formula	symmetry	case	method	unit cell dimension c [Å]	mass density [g/cm3]	mean distance to the closest neighbouring atom [Å]	d_min(P–first shell) [Å]	longest P bond length in the first coordination shell [Å]	(100) out-of-plane strain [%]	measured
TaP	I41md	-3% biaxial strain in the (100) plane	DFT (r2SCAN)	11.08	11.55	2.495	2.477	2.516	2.723	unstrained TaP (body-centred tetragonal, non-centrosymmetric, I41md): a = 3.32, c = 11.34 Å (single crystal, 300 K, x-ray diffraction); unstrained TaP (tetragonal, I41md): density = 11.15 g/cm³ (theoretical density)